Relaxed structures from a DFT study of Na on W's site in WS2 (P63/mmc)

They can include metastable forms and reference structures, such as a clean host or a free molecule. Learned potentials proposed many of the starting structures, and made any amorphous part.

A periodic cell (NaS76W37, atomic moments summing to 0.8 μB), relaxed in r2SCAN+rVV10:
114
Lattice="-11.0967 -8.2372 0 -12.6819 5.4914 0 -6.341 0 -12.4942" pbc="T T T"
S -15.677 -7.421 -10.969
S -17.437 -4.368 -10.967
S -8.07 0.829 -10.955
S -23.741 -4.595 -10.94
S -20.564 -4.595 -10.907
S -14.338 -4.619 -10.892
S -25.284 -1.873 -10.943
S -12.714 -1.866 -10.938
S -9.573 -1.878 -10.936
S -22.169 -1.842 -10.933
S -19.036 -1.749 -10.937
S -15.85 -1.743 -10.943
S -23.812 0.892 -10.935
S -20.627 0.941 -10.938
S -14.267 0.916 -10.938
S -11.158 0.881 -10.938
S -17.456 0.956 -10.936
S -15.798 3.62 -10.938
S -19.025 3.7 -10.91
W -14.189 -6.521 -9.371
Na -17.423 -6.396 -9.377
W -25.312 -3.691 -9.37
W -22.164 -3.678 -9.37
W -12.718 -3.691 -9.37
W -19.013 -3.556 -9.369
W -15.905 -3.536 -9.371
W -23.751 -0.93 -9.37
W -20.617 -0.879 -9.37
W -17.442 -0.857 -9.369
W -14.262 -0.899 -9.369
W -11.146 -0.947 -9.37
W -8.017 -0.942 -9.371
W -22.231 1.804 -9.37
W -15.843 1.819 -9.369
W -12.696 1.822 -9.369
W -9.571 1.754 -9.37
W -19.044 1.861 -9.37
W -17.358 4.529 -9.37
S -15.679 -7.42 -7.773
S -20.563 -4.595 -7.833
S -14.338 -4.619 -7.849
S -11.13 -4.599 -7.805
S -17.436 -4.372 -7.776
S -25.284 -1.872 -7.797
S -12.714 -1.866 -7.801
S -9.572 -1.878 -7.804
S -22.169 -1.842 -7.807
S -19.035 -1.75 -7.803
S -15.85 -1.744 -7.796
S -8.064 0.832 -7.79
S -20.627 0.941 -7.802
S -14.267 0.916 -7.8
S -11.157 0.881 -7.801
S -17.456 0.957 -7.803
S -15.798 3.621 -7.801
S -12.644 3.643 -7.799
S -19.025 3.701 -7.831
S -17.436 -6.406 -4.691
S -14.263 -6.407 -4.684
S -11.096 -6.406 -4.679
S -22.191 -3.659 -4.683
S -19.023 -3.66 -4.686
S -15.85 -3.66 -4.686
S -12.681 -3.662 -4.683
S -9.513 -3.661 -4.683
S -20.609 -0.915 -4.683
S -17.437 -0.915 -4.684
S -14.266 -0.914 -4.683
S -11.096 -0.914 -4.684
S -7.926 -0.916 -4.686
S -4.755 -0.917 -4.685
S -19.023 1.832 -4.684
S -15.852 1.831 -4.683
S -12.681 1.832 -4.683
S -9.512 1.832 -4.686
S -14.267 4.578 -4.682
W -12.681 -7.321 -3.119
W -20.608 -4.575 -3.123
W -17.436 -4.576 -3.127
W -14.267 -4.576 -3.123
W -11.096 -4.576 -3.119
W -7.926 -4.576 -3.124
W -22.192 -1.83 -3.119
W -19.022 -1.83 -3.124
W -15.851 -1.831 -3.123
W -12.681 -1.831 -3.124
W -9.51 -1.83 -3.124
W -6.341 -1.83 -3.123
W -17.438 0.916 -3.123
W -14.267 0.916 -3.122
W -11.096 0.917 -3.123
W -7.925 0.916 -3.128
W -4.755 0.916 -3.127
W -15.852 3.662 -3.122
W -12.681 3.662 -3.123
S -14.269 -6.406 -1.562
S -11.096 -6.406 -1.556
S -22.192 -3.661 -1.561
S -19.021 -3.661 -1.564
S -15.852 -3.662 -1.563
S -12.683 -3.66 -1.561
S -9.509 -3.659 -1.561
S -6.342 -3.661 -1.562
S -20.605 -0.914 -1.561
S -17.437 -0.915 -1.563
S -14.267 -0.915 -1.563
S -11.096 -0.915 -1.563
S -7.925 -0.913 -1.564
S -4.755 -0.913 -1.563
S -15.852 1.831 -1.562
S -12.681 1.833 -1.562
S -9.509 1.831 -1.564
S -6.34 1.831 -1.567
S -14.266 4.576 -1.56

A periodic cell (NaS36W17, charge +1), relaxed in HSE06:
54
Lattice="9.5115 0 0 4.7557 8.2372 0 0 0 12.4942" pbc="T T T"
S 1.742 0.821 1.528
S 7.831 0.848 1.534
S 9.503 3.85 1.533
S 7.961 6.429 1.532
S 4.787 0.907 1.569
S 3.143 3.642 1.606
S 6.374 3.652 1.605
S 4.772 6.426 1.59
S 11.091 6.426 1.557
W 3.209 1.757 3.122
W 6.324 1.78 3.145
Na 9.541 1.851 3.117
W 4.757 4.572 3.124
W 11.056 4.649 3.126
W 7.942 4.672 3.126
W 6.429 7.286 3.119
W 9.523 7.33 3.124
W 12.632 7.326 3.102
S 3.14 3.647 4.641
S 4.764 6.434 4.642
S 1.731 0.819 4.71
S 4.767 0.903 4.688
S 7.828 0.864 4.709
S 6.372 3.663 4.657
S 9.512 3.85 4.717
S 7.959 6.43 4.715
S 11.105 6.44 4.683
S 3.185 1.836 7.826
S 6.353 1.834 7.825
S 9.525 1.837 7.823
S 4.768 4.582 7.825
S 7.94 4.583 7.823
S 11.107 4.581 7.822
S 6.353 7.327 7.825
S 9.522 7.33 7.826
S 12.696 7.33 7.823
W 1.603 0.927 9.37
W 4.774 0.928 9.373
W 7.945 0.928 9.37
W 3.187 3.672 9.37
W 6.36 3.672 9.368
W 9.529 3.674 9.369
W 4.773 6.42 9.371
W 7.942 6.418 9.37
W 11.115 6.418 9.367
S 3.18 1.837 10.918
S 6.356 1.839 10.917
S 9.523 1.839 10.917
S 4.767 4.584 10.915
S 7.937 4.585 10.915
S 11.109 4.586 10.914
S 6.354 7.33 10.916
S 9.524 7.327 10.914
S 12.692 7.33 10.915

A periodic cell (NaS36W17, net moment 1 μB), relaxed in HSE06:
54
Lattice="9.5115 0 0 4.7557 8.2372 0 0 0 12.4942" pbc="T T T"
S 1.738 0.806 1.529
S 7.827 0.856 1.543
S 9.496 3.857 1.529
S 7.949 6.423 1.53
S 4.771 0.9 1.566
S 3.112 3.627 1.61
S 6.353 3.654 1.6
S 4.756 6.415 1.597
S 11.089 6.432 1.562
W 3.199 1.735 3.126
W 6.315 1.78 3.125
Na 9.538 1.851 3.118
W 4.732 4.558 3.124
W 7.916 4.671 3.124
W 11.03 4.652 3.123
W 6.414 7.264 3.121
W 9.512 7.324 3.124
W 12.63 7.32 3.121
S 3.112 3.629 4.638
S 6.354 3.655 4.649
S 4.756 6.416 4.648
S 1.735 0.807 4.716
S 4.772 0.898 4.685
S 7.832 0.858 4.699
S 9.496 3.853 4.716
S 7.948 6.422 4.717
S 11.092 6.432 4.684
S 3.171 1.83 7.823
S 6.341 1.83 7.822
S 9.512 1.831 7.821
S 4.754 4.576 7.822
S 7.926 4.576 7.822
S 11.096 4.576 7.821
S 6.34 7.322 7.824
S 9.511 7.324 7.823
S 12.682 7.324 7.822
W 1.59 0.92 9.371
W 4.76 0.921 9.371
W 7.931 0.921 9.37
W 3.174 3.665 9.37
W 6.345 3.665 9.37
W 9.516 3.666 9.37
W 4.759 6.411 9.37
W 7.93 6.411 9.37
W 11.102 6.411 9.369
S 3.17 1.831 10.919
S 6.342 1.831 10.919
S 9.512 1.832 10.92
S 4.754 4.576 10.918
S 7.926 4.577 10.917
S 11.096 4.578 10.918
S 6.34 7.322 10.918
S 9.512 7.322 10.917
S 12.681 7.323 10.918

A periodic cell (NaS36W17, charge -1, net moment 2 μB), relaxed in HSE06:
54
Lattice="9.5115 0 0 4.7557 8.2372 0 0 0 12.4942" pbc="T T T"
S 1.719 0.828 1.536
S 7.806 0.845 1.534
S 9.503 3.829 1.538
S 7.947 6.422 1.547
S 4.759 0.905 1.564
S 3.15 3.651 1.596
S 6.364 3.651 1.597
S 4.756 6.432 1.596
S 11.086 6.42 1.56
W 3.198 1.776 3.119
W 6.307 1.782 3.12
Na 9.516 1.836 3.122
W 4.754 4.574 3.119
W 7.949 4.649 3.12
W 11.063 4.633 3.12
W 6.412 7.303 3.119
W 9.511 7.322 3.119
W 12.62 7.312 3.119
S 3.15 3.65 4.643
S 6.363 3.65 4.643
S 4.756 6.432 4.642
S 1.72 0.826 4.703
S 7.805 0.844 4.706
S 4.759 0.904 4.675
S 9.504 3.83 4.703
S 7.947 6.422 4.692
S 11.087 6.419 4.679
S 3.171 1.83 7.819
S 6.341 1.83 7.819
S 9.512 1.83 7.817
S 4.756 4.576 7.819
S 7.926 4.576 7.819
S 11.096 4.576 7.818
S 6.341 7.322 7.82
S 9.511 7.323 7.82
S 12.682 7.323 7.818
W 1.59 0.92 9.368
W 4.76 0.921 9.368
W 7.931 0.92 9.368
W 3.174 3.665 9.368
W 6.346 3.665 9.368
W 9.516 3.665 9.367
W 4.76 6.411 9.368
W 7.929 6.41 9.368
W 11.102 6.41 9.367
S 3.17 1.83 10.918
S 6.342 1.83 10.918
S 9.511 1.831 10.918
S 4.756 4.576 10.916
S 7.926 4.576 10.916
S 11.097 4.577 10.916
S 6.341 7.322 10.917
S 9.512 7.322 10.915
S 12.681 7.322 10.917

A periodic cell (NaS36W17, charge -2, net moment 1 μB), relaxed in HSE06:
54
Lattice="9.5115 0 0 4.7557 8.2372 0 0 0 12.4942" pbc="T T T"
S 1.728 0.821 1.537
S 7.82 0.857 1.55
S 9.503 3.849 1.532
S 7.946 6.424 1.544
S 4.766 0.904 1.552
S 3.131 3.639 1.602
S 6.358 3.652 1.597
S 4.756 6.416 1.591
S 11.091 6.43 1.557
W 3.209 1.754 3.119
W 6.302 1.785 3.119
Na 9.531 1.852 3.121
W 4.746 4.566 3.119
W 7.925 4.663 3.12
W 11.055 4.65 3.119
W 6.398 7.277 3.118
W 9.511 7.327 3.119
W 12.639 7.303 3.119
S 3.131 3.639 4.637
S 6.358 3.651 4.642
S 4.757 6.416 4.647
S 1.729 0.82 4.701
S 4.766 0.903 4.687
S 7.82 0.855 4.689
S 9.503 3.848 4.709
S 7.946 6.425 4.695
S 11.091 6.429 4.682
S 3.17 1.83 7.817
S 6.341 1.829 7.817
S 9.512 1.831 7.816
S 4.755 4.576 7.818
S 7.926 4.576 7.818
S 11.096 4.576 7.817
S 6.34 7.322 7.818
S 9.512 7.323 7.819
S 12.681 7.324 7.816
W 1.59 0.919 9.368
W 4.76 0.921 9.368
W 7.931 0.919 9.368
W 3.173 3.664 9.368
W 6.345 3.664 9.368
W 9.516 3.665 9.367
W 4.759 6.411 9.367
W 7.929 6.41 9.368
W 11.102 6.41 9.367
S 3.17 1.829 10.919
S 6.342 1.829 10.92
S 9.512 1.831 10.92
S 4.755 4.575 10.918
S 7.926 4.575 10.917
S 11.097 4.576 10.918
S 6.34 7.322 10.918
S 9.513 7.322 10.917
S 12.682 7.323 10.918

A periodic cell (NaS36W17, charge -3), relaxed in HSE06:
54
Lattice="9.5115 0 0 4.7557 8.2372 0 0 0 12.4942" pbc="T T T"
S 1.709 0.832 1.539
S 7.8 0.843 1.541
S 9.503 3.816 1.54
S 7.952 6.42 1.548
S 4.749 0.914 1.559
S 3.163 3.66 1.586
S 6.364 3.658 1.589
S 4.76 6.433 1.592
S 11.085 6.408 1.554
W 3.196 1.803 3.117
W 6.296 1.8 3.118
Na 9.51 1.833 3.123
W 4.76 4.58 3.118
W 7.943 4.65 3.118
W 11.083 4.62 3.118
W 6.414 7.296 3.117
W 9.508 7.318 3.117
W 12.626 7.294 3.118
S 3.162 3.659 4.65
S 6.363 3.656 4.645
S 4.762 6.433 4.645
S 1.712 0.829 4.696
S 7.8 0.838 4.696
S 4.749 0.911 4.677
S 9.504 3.814 4.697
S 7.951 6.422 4.687
S 11.086 6.406 4.681
S 3.17 1.831 7.813
S 6.343 1.829 7.814
S 9.512 1.831 7.816
S 4.756 4.578 7.817
S 7.929 4.577 7.814
S 11.095 4.576 7.812
S 6.342 7.323 7.815
S 9.512 7.324 7.816
S 12.68 7.324 7.813
W 1.592 0.918 9.369
W 4.758 0.924 9.369
W 7.929 0.918 9.369
W 3.172 3.663 9.369
W 6.347 3.663 9.369
W 9.516 3.668 9.369
W 4.759 6.414 9.369
W 7.928 6.409 9.369
W 11.104 6.406 9.37
S 3.169 1.829 10.926
S 6.342 1.827 10.925
S 9.512 1.831 10.922
S 4.757 4.576 10.921
S 7.927 4.577 10.923
S 11.097 4.575 10.925
S 6.343 7.324 10.925
S 9.513 7.322 10.923
S 12.681 7.325 10.925

A periodic cell (NaS36W17, charge -4, net moment 1 μB), relaxed in HSE06 with forces of up to 0.15 eV/Å left:
54
Lattice="9.5115 0 0 4.7557 8.2372 0 0 0 12.4942" pbc="T T T"
S 1.703 0.835 1.546
S 7.79 0.839 1.542
S 9.499 3.809 1.544
S 4.743 0.911 1.56
S 3.16 3.66 1.589
S 6.355 3.655 1.592
S 4.755 6.434 1.597
S 7.94 6.417 1.559
S 11.079 6.405 1.56
W 3.199 1.805 3.122
W 6.282 1.799 3.12
Na 9.503 1.827 3.125
W 4.756 4.581 3.121
W 7.932 4.64 3.12
W 11.083 4.617 3.12
W 6.403 7.296 3.122
W 9.501 7.318 3.122
W 12.616 7.29 3.121
S 6.356 3.655 4.647
S 4.753 6.432 4.647
S 1.707 0.832 4.702
S 7.791 0.837 4.701
S 4.745 0.911 4.682
S 3.161 3.66 4.653
S 9.499 3.81 4.699
S 7.941 6.415 4.684
S 11.081 6.404 4.681
S 3.168 1.83 7.817
S 6.343 1.827 7.819
S 9.51 1.828 7.808
S 4.759 4.58 7.815
S 7.926 4.577 7.824
S 11.099 4.581 7.822
S 6.337 7.323 7.818
S 9.514 7.326 7.821
S 12.684 7.324 7.81
W 1.577 0.917 9.367
W 4.758 0.92 9.37
W 7.937 0.909 9.367
W 3.177 3.664 9.367
W 6.344 3.659 9.366
W 9.523 3.652 9.367
W 4.753 6.421 9.367
W 7.929 6.422 9.367
W 11.11 6.423 9.366
S 3.165 1.831 10.919
S 6.346 1.826 10.918
S 9.511 1.827 10.926
S 4.76 4.581 10.917
S 7.926 4.576 10.908
S 11.099 4.581 10.91
S 6.337 7.323 10.916
S 9.515 7.324 10.916
S 12.685 7.322 10.923

A periodic cell (NaS36W17, charge -3, net moment 2 μB), relaxed in HSE06:
54
Lattice="9.5115 0 0 4.7557 8.2372 0 0 0 12.4942" pbc="T T T"
S 1.721 0.834 1.526
S 4.773 0.899 1.534
S 7.831 0.864 1.538
S 9.51 3.832 1.522
S 11.09 6.44 1.54
S 3.125 3.634 1.605
S 6.351 3.658 1.59
S 4.757 6.413 1.591
S 7.941 6.421 1.552
W 3.231 1.75 3.121
W 6.292 1.796 3.117
Na 9.535 1.85 3.121
W 4.74 4.565 3.119
W 7.921 4.641 3.118
W 11.057 4.669 3.117
W 6.386 7.283 3.12
W 9.519 7.331 3.119
W 12.636 7.295 3.122
S 3.124 3.637 4.632
S 6.352 3.658 4.644
S 1.724 0.834 4.715
S 4.777 0.897 4.704
S 7.832 0.859 4.701
S 9.509 3.83 4.715
S 4.757 6.412 4.65
S 7.942 6.419 4.686
S 11.09 6.435 4.698
S 3.171 1.829 7.814
S 6.342 1.827 7.813
S 9.512 1.832 7.813
S 4.756 4.577 7.814
S 7.926 4.575 7.815
S 11.095 4.576 7.813
S 6.339 7.323 7.816
S 9.511 7.324 7.815
S 12.681 7.327 7.81
W 1.59 0.918 9.367
W 4.76 0.92 9.369
W 7.931 0.92 9.368
W 3.174 3.664 9.368
W 6.344 3.66 9.368
W 9.515 3.666 9.369
W 4.756 6.411 9.368
W 7.928 6.41 9.368
W 11.102 6.411 9.367
S 3.169 1.829 10.924
S 6.344 1.826 10.927
S 9.513 1.831 10.923
S 4.757 4.576 10.922
S 7.925 4.575 10.92
S 11.097 4.577 10.922
S 6.339 7.323 10.922
S 9.513 7.321 10.922
S 12.681 7.325 10.923

A periodic cell (NaS36W17, charge -1), relaxed in HSE06:
54
Lattice="9.5115 0 0 4.7557 8.2372 0 0 0 12.4942" pbc="T T T"
S 1.755 0.797 1.532
S 9.498 3.879 1.526
S 7.948 6.423 1.529
S 4.782 0.898 1.557
S 7.843 0.867 1.558
S 3.087 3.613 1.619
S 6.339 3.656 1.597
S 4.75 6.402 1.595
S 11.095 6.445 1.557
W 3.214 1.71 3.127
W 6.315 1.793 3.122
Na 9.558 1.865 3.115
W 4.719 4.551 3.124
W 7.886 4.674 3.123
W 11.015 4.677 3.123
W 6.401 7.236 3.122
W 9.516 7.327 3.124
W 12.645 7.314 3.122
S 3.088 3.615 4.63
S 6.341 3.656 4.649
S 1.754 0.799 4.716
S 4.787 0.897 4.693
S 7.854 0.87 4.677
S 9.498 3.872 4.715
S 4.75 6.402 4.651
S 7.947 6.42 4.718
S 11.097 6.443 4.69
S 3.17 1.83 7.822
S 6.341 1.83 7.822
S 9.512 1.831 7.82
S 4.753 4.575 7.822
S 7.925 4.576 7.823
S 11.095 4.577 7.821
S 6.34 7.322 7.823
S 9.512 7.324 7.823
S 12.682 7.324 7.821
W 1.589 0.92 9.371
W 4.76 0.921 9.371
W 7.931 0.92 9.371
W 3.173 3.664 9.371
W 6.344 3.664 9.371
W 9.515 3.666 9.371
W 4.758 6.411 9.37
W 7.929 6.41 9.371
W 11.102 6.411 9.37
S 3.17 1.83 10.921
S 6.342 1.83 10.921
S 9.512 1.831 10.922
S 4.753 4.575 10.919
S 7.925 4.576 10.918
S 11.097 4.577 10.92
S 6.339 7.321 10.919
S 9.513 7.322 10.918
S 12.682 7.323 10.92

A periodic cell (NaS36W17, charge -2, net moment 3 μB), relaxed in HSE06 with forces of up to 0.13 eV/Å left:
54
Lattice="9.5115 0 0 4.7557 8.2372 0 0 0 12.4942" pbc="T T T"
S 1.706 0.838 1.522
S 7.823 0.856 1.523
S 9.505 3.813 1.521
S 4.764 0.903 1.554
S 3.148 3.65 1.594
S 6.356 3.656 1.592
S 4.758 6.423 1.594
S 7.941 6.42 1.554
S 11.089 6.425 1.554
W 3.206 1.781 3.12
W 6.303 1.793 3.119
Na 9.519 1.839 3.121
W 4.749 4.571 3.119
W 7.942 4.632 3.119
W 11.07 4.633 3.119
W 6.395 7.307 3.12
W 9.515 7.326 3.119
W 12.631 7.308 3.12
S 3.149 3.65 4.644
S 6.356 3.656 4.645
S 4.757 6.422 4.646
S 1.707 0.837 4.718
S 4.765 0.902 4.684
S 7.822 0.854 4.717
S 9.505 3.812 4.718
S 7.942 6.418 4.684
S 11.089 6.424 4.684
S 3.171 1.829 7.816
S 6.342 1.829 7.816
S 9.512 1.831 7.815
S 4.756 4.577 7.816
S 7.927 4.576 7.816
S 11.096 4.576 7.815
S 6.34 7.323 7.817
S 9.511 7.323 7.818
S 12.682 7.325 7.814
W 1.589 0.919 9.368
W 4.76 0.921 9.369
W 7.931 0.92 9.368
W 3.174 3.664 9.368
W 6.345 3.663 9.367
W 9.516 3.665 9.368
W 4.758 6.411 9.368
W 7.928 6.41 9.368
W 11.103 6.41 9.367
S 3.17 1.83 10.921
S 6.344 1.829 10.922
S 9.512 1.831 10.921
S 4.756 4.576 10.919
S 7.926 4.575 10.918
S 11.096 4.577 10.919
S 6.34 7.323 10.92
S 9.512 7.321 10.917
S 12.681 7.324 10.92

A periodic cell (NaS36W17, charge +1), relaxed in DD-RSH-CAM:
54
Lattice="9.5115 0 0 4.7557 8.2372 0 0 0 12.4942" pbc="T T T"
S 1.741 0.821 1.524
S 7.834 0.85 1.531
S 9.503 3.849 1.53
S 7.96 6.429 1.531
S 4.787 0.91 1.569
S 3.145 3.643 1.6
S 6.372 3.654 1.599
S 4.773 6.423 1.584
S 11.093 6.425 1.557
W 3.205 1.761 3.122
W 6.329 1.786 3.145
Na 9.541 1.852 3.117
W 4.757 4.572 3.124
W 11.058 4.644 3.126
W 7.939 4.668 3.127
W 6.423 7.286 3.119
W 9.523 7.33 3.124
W 12.639 7.326 3.102
S 3.142 3.649 4.647
S 4.765 6.431 4.649
S 1.73 0.819 4.714
S 4.768 0.906 4.687
S 7.831 0.865 4.712
S 6.37 3.665 4.663
S 9.511 3.85 4.721
S 7.958 6.43 4.716
S 11.108 6.44 4.682
S 3.185 1.835 7.824
S 6.352 1.834 7.823
S 9.524 1.836 7.821
S 4.768 4.582 7.822
S 7.94 4.582 7.821
S 11.107 4.581 7.82
S 6.353 7.327 7.823
S 9.522 7.33 7.824
S 12.696 7.33 7.821
W 1.603 0.927 9.37
W 4.774 0.928 9.373
W 7.945 0.928 9.37
W 3.187 3.672 9.37
W 6.36 3.672 9.368
W 9.529 3.674 9.369
W 4.773 6.42 9.371
W 7.942 6.418 9.37
W 11.115 6.418 9.367
S 3.179 1.837 10.92
S 6.356 1.838 10.919
S 9.523 1.839 10.919
S 4.766 4.584 10.917
S 7.936 4.584 10.917
S 11.109 4.586 10.916
S 6.353 7.33 10.918
S 9.523 7.326 10.916
S 12.691 7.33 10.917

A periodic cell (NaS36W17, net moment 1 μB), relaxed in DD-RSH-CAM:
54
Lattice="9.5115 0 0 4.7557 8.2372 0 0 0 12.4942" pbc="T T T"
S 1.736 0.806 1.526
S 7.83 0.857 1.54
S 9.495 3.856 1.525
S 7.948 6.422 1.529
S 4.771 0.902 1.567
S 3.115 3.628 1.605
S 6.352 3.655 1.594
S 4.757 6.414 1.591
S 11.091 6.431 1.562
W 3.195 1.74 3.126
W 6.319 1.785 3.126
Na 9.538 1.851 3.118
W 4.733 4.559 3.124
W 11.032 4.646 3.123
W 7.915 4.667 3.125
W 6.411 7.265 3.121
W 9.512 7.324 3.124
W 12.635 7.321 3.121
S 3.115 3.631 4.644
S 1.734 0.808 4.72
S 4.772 0.901 4.684
S 7.835 0.86 4.703
S 6.352 3.656 4.655
S 9.496 3.852 4.72
S 4.757 6.415 4.653
S 7.946 6.421 4.718
S 11.094 6.431 4.684
S 3.171 1.829 7.82
S 6.34 1.83 7.82
S 9.512 1.83 7.818
S 4.754 4.575 7.82
S 7.925 4.576 7.82
S 11.096 4.576 7.819
S 6.34 7.322 7.822
S 9.511 7.323 7.821
S 12.682 7.323 7.819
W 1.59 0.92 9.371
W 4.76 0.921 9.371
W 7.931 0.92 9.37
W 3.174 3.665 9.37
W 6.345 3.665 9.37
W 9.516 3.666 9.37
W 4.759 6.411 9.37
W 7.929 6.411 9.37
W 11.102 6.411 9.369
S 3.169 1.83 10.922
S 6.341 1.831 10.921
S 9.511 1.831 10.923
S 4.754 4.576 10.921
S 7.925 4.576 10.919
S 11.096 4.577 10.92
S 6.34 7.322 10.921
S 9.512 7.321 10.919
S 12.681 7.322 10.92

A periodic cell (NaS36W17, charge -1, net moment 2 μB), relaxed in DD-RSH-CAM:
54
Lattice="9.5115 0 0 4.7557 8.2372 0 0 0 12.4942" pbc="T T T"
S 1.717 0.828 1.533
S 7.809 0.846 1.531
S 9.502 3.828 1.535
S 7.946 6.422 1.546
S 4.76 0.907 1.564
S 3.151 3.652 1.592
S 6.363 3.652 1.592
S 4.757 6.431 1.591
S 11.088 6.419 1.559
W 3.195 1.778 3.119
W 6.31 1.785 3.12
Na 9.516 1.836 3.122
W 4.754 4.574 3.119
W 7.947 4.647 3.12
W 11.064 4.629 3.12
W 6.409 7.304 3.119
W 9.511 7.323 3.119
W 12.625 7.313 3.118
S 3.151 3.651 4.647
S 6.362 3.651 4.648
S 4.757 6.431 4.647
S 1.719 0.826 4.706
S 7.808 0.845 4.709
S 4.759 0.906 4.675
S 9.503 3.828 4.706
S 7.947 6.422 4.693
S 11.089 6.419 4.679
S 3.17 1.83 7.817
S 6.34 1.829 7.816
S 9.511 1.83 7.814
S 4.755 4.576 7.816
S 7.926 4.576 7.816
S 11.096 4.576 7.815
S 6.34 7.322 7.817
S 9.511 7.323 7.817
S 12.681 7.322 7.816
W 1.59 0.919 9.368
W 4.76 0.921 9.368
W 7.931 0.92 9.368
W 3.174 3.665 9.368
W 6.345 3.664 9.368
W 9.516 3.665 9.367
W 4.76 6.411 9.368
W 7.929 6.41 9.368
W 11.102 6.41 9.367
S 3.17 1.83 10.92
S 6.341 1.83 10.92
S 9.511 1.831 10.921
S 4.755 4.576 10.919
S 7.926 4.575 10.918
S 11.096 4.576 10.919
S 6.34 7.322 10.919
S 9.512 7.321 10.918
S 12.681 7.322 10.919

A periodic cell (NaS36W17, charge -2, net moment 1 μB), relaxed in DD-RSH-CAM with forces of up to 0.16 eV/Å left:
54
Lattice="9.5115 0 0 4.7557 8.2372 0 0 0 12.4942" pbc="T T T"
S 1.732 0.819 1.533
S 7.825 0.858 1.55
S 9.502 3.846 1.534
S 7.948 6.421 1.544
S 4.769 0.906 1.555
S 3.128 3.638 1.602
S 6.353 3.658 1.591
S 4.756 6.417 1.59
S 11.091 6.43 1.554
W 3.208 1.758 3.119
W 6.308 1.801 3.119
Na 9.536 1.85 3.121
W 4.742 4.567 3.119
W 11.051 4.65 3.119
W 7.917 4.653 3.121
W 6.399 7.275 3.118
W 9.514 7.325 3.119
W 12.641 7.305 3.119
S 3.128 3.639 4.636
S 6.352 3.657 4.647
S 4.757 6.417 4.647
S 1.734 0.817 4.704
S 4.77 0.904 4.683
S 7.826 0.855 4.689
S 9.502 3.845 4.707
S 7.947 6.422 4.694
S 11.092 6.428 4.683
S 3.17 1.83 7.817
S 6.341 1.829 7.817
S 9.512 1.83 7.818
S 4.754 4.576 7.82
S 7.926 4.575 7.817
S 11.095 4.576 7.816
S 6.34 7.322 7.819
S 9.511 7.323 7.819
S 12.68 7.324 7.816
W 1.59 0.918 9.368
W 4.759 0.921 9.369
W 7.93 0.919 9.368
W 3.172 3.663 9.368
W 6.345 3.663 9.369
W 9.515 3.666 9.368
W 4.758 6.412 9.368
W 7.928 6.409 9.368
W 11.102 6.409 9.368
S 3.169 1.828 10.92
S 6.342 1.828 10.92
S 9.511 1.831 10.918
S 4.754 4.575 10.917
S 7.926 4.575 10.917
S 11.096 4.576 10.919
S 6.34 7.322 10.919
S 9.512 7.321 10.917
S 12.681 7.323 10.919

A periodic cell (NaS36W17, charge -3), relaxed in DD-RSH-CAM:
54
Lattice="9.5115 0 0 4.7557 8.2372 0 0 0 12.4942" pbc="T T T"
S 1.709 0.833 1.54
S 7.8 0.843 1.543
S 9.503 3.816 1.542
S 7.952 6.421 1.549
S 4.749 0.914 1.56
S 3.163 3.66 1.587
S 6.364 3.658 1.591
S 4.76 6.433 1.594
S 11.085 6.408 1.555
W 3.196 1.803 3.117
W 6.296 1.801 3.118
Na 9.51 1.833 3.123
W 4.76 4.58 3.118
W 11.083 4.62 3.118
W 7.943 4.65 3.118
W 6.414 7.296 3.117
W 9.508 7.318 3.117
W 12.626 7.294 3.118
S 3.162 3.659 4.648
S 6.364 3.656 4.644
S 4.762 6.433 4.643
S 1.713 0.83 4.694
S 7.8 0.838 4.695
S 4.75 0.912 4.675
S 9.504 3.814 4.695
S 7.951 6.422 4.686
S 11.087 6.406 4.68
S 3.169 1.831 7.815
S 6.342 1.828 7.815
S 9.512 1.831 7.818
S 4.756 4.577 7.819
S 7.928 4.577 7.815
S 11.094 4.576 7.814
S 6.341 7.322 7.817
S 9.512 7.324 7.818
S 12.679 7.324 7.815
W 1.591 0.918 9.369
W 4.758 0.924 9.369
W 7.928 0.918 9.369
W 3.171 3.663 9.369
W 6.347 3.663 9.369
W 9.515 3.668 9.369
W 4.759 6.413 9.369
W 7.928 6.409 9.369
W 11.104 6.406 9.37
S 3.169 1.828 10.925
S 6.341 1.827 10.924
S 9.512 1.831 10.921
S 4.756 4.576 10.92
S 7.927 4.576 10.922
S 11.097 4.575 10.924
S 6.343 7.324 10.924
S 9.513 7.322 10.921
S 12.68 7.324 10.924

A periodic cell (NaS36W17, charge -4, net moment 1 μB), relaxed in DD-RSH-CAM:
54
Lattice="9.5115 0 0 4.7557 8.2372 0 0 0 12.4942" pbc="T T T"
S 1.695 0.84 1.544
S 7.807 0.85 1.543
S 9.5 3.806 1.54
S 4.75 0.909 1.551
S 3.152 3.654 1.593
S 6.352 3.656 1.592
S 4.754 6.428 1.601
S 7.941 6.42 1.556
S 11.082 6.417 1.552
W 3.205 1.792 3.122
W 6.282 1.798 3.12
Na 9.504 1.831 3.135
W 4.75 4.576 3.122
W 7.934 4.642 3.118
W 11.076 4.631 3.12
W 6.4 7.296 3.124
W 9.505 7.321 3.121
W 12.62 7.289 3.126
S 3.15 3.654 4.649
S 6.356 3.656 4.644
S 1.706 0.834 4.707
S 7.8 0.841 4.711
S 4.751 0.906 4.69
S 9.5 3.807 4.703
S 4.755 6.424 4.651
S 7.942 6.418 4.685
S 11.079 6.41 4.691
S 3.173 1.83 7.811
S 6.342 1.825 7.805
S 9.514 1.833 7.811
S 4.761 4.58 7.809
S 7.925 4.576 7.813
S 11.095 4.577 7.811
S 6.336 7.321 7.813
S 9.514 7.324 7.809
S 12.679 7.33 7.804
W 1.592 0.917 9.365
W 4.762 0.917 9.366
W 7.929 0.92 9.366
W 3.178 3.667 9.366
W 6.343 3.653 9.365
W 9.516 3.666 9.367
W 4.751 6.413 9.366
W 7.929 6.414 9.367
W 11.102 6.412 9.366
S 3.171 1.83 10.923
S 6.344 1.823 10.929
S 9.515 1.831 10.92
S 4.763 4.578 10.923
S 7.922 4.575 10.916
S 11.097 4.579 10.919
S 6.337 7.323 10.921
S 9.515 7.324 10.924
S 12.679 7.328 10.924
